Computed values

GGA-PBEsol predicts that tetragonal Ca2Ir2O5 [P4/mmm, tetragonal] (at the lattice parameters of Sr2Ir2O5) has a theoretical E_g of 0.00 eV. RPBE gives orthorhombic Ta2AsP [Imm2, orthorhombic] (biaxially strained by -3% in the (001) plane) a theoretical E_g of 0.00 eV. GW (G₀W₀@PBE) gives dolomite-type MgB2SnO6 a theoretical E_g of 5.88 eV. rev-vdW-DF2 gives hexagonal WPtS4 [P-6m2, hexagonal] (under an applied pressure of 1.5 GPa) a theoretical E_g of 0.00 eV. optB88-vdW predicts that tetragonal Li2SrSnS4 [I-42m, tetragonal] has a theoretical E_g of 2.36 eV. Experiment gives it an optical gap of 3.1 eV (at an unstated temperature, from the absorption edge). GGA-PBEsol gives monoclinic WMoO6 [P2_1/c, monoclinic] a theoretical E_g of 0.30 eV. PBE0@PBE predicts that willemite-II Si3N4 [I-43d] (+1% biaxial strain in the (001) plane) has a theoretical E_g of 6.13 eV. Measurements on unstrained Si3N4 (amorphous) find a band gap of 5.0 eV (approximate value). r²SCAN predicts that monoclinic SrLa2P2Cl2 [Cc, monoclinic] has a theoretical E_g of 1.32 eV. PW91 gives hexagonal WPCl [P-6m2, hexagonal] a theoretical E_g of 0.00 eV. GFN1-xTB (tight binding) predicts that titania-II (uniaxially strained by -0.8% along [001]) has a theoretical E_g of 2.04 eV. Experimentally, TiO2 (Pbcn) has a band gap of 3.18 eV (powder, nanostructure, valence-loss EELS and UV-VIS diffuse reflectance). PBE0@PBE gives orthorhombic Li2PdO2 [Immm, orthorhombic] (-2.25% axial strain along [010] at fixed cross-section) a theoretical E_g of 3.86 eV. HSE06@PBE gives trigonal CdZn3Se4 [P3m1, trigonal] (at the lattice parameters of CdZn3S4) a theoretical E_g of 2.14 eV. Experimentally, CdZn3Se4 (alloy, F-43m) has a band gap of 2.46 eV (film, 15 K, photoluminescence). LAK gives L12-ordered NiPd3 a theoretical E_g of 0.00 eV. GGA-PBE gives tetragonal Co2GaAl [P4/mmm, tetragonal] (biaxially strained by -1% in the (110) plane) a theoretical E_g of 0.00 eV. GGA-PBE gives SnSi6C3 [Cm] (at 3 GPa) a theoretical E_g of 0.00 eV. AM05 predicts that tetragonal Fe2Pt3Ni3 [P4mm, tetragonal] (uniaxially strained by -2% along [001]) has a theoretical E_g of 0.00 eV.